DFT-HSE06 predicts that CsSbF4 (C2) has a volume of 22.8 Å³ per atom. Experiment gives CsSbF4 (Pbam) a volume of 20.03 Å³/atom (diffraction).
WC predicts that Li$_2$PtIn (F-43m, no. 216) has a volume of 15.6 Å³ per atom.